With r2SCAN meta-GGA, we obtain for AgAuZn₂ in Fm3̄m, #225 (+2.4% equibiaxial strain in (001)) an atomic volume of 15.6 Å^3/atom. Experimentally, unstrained AgAuZn2 (Fm-3m) has a volume of 15.60 Å³/atom (diffraction).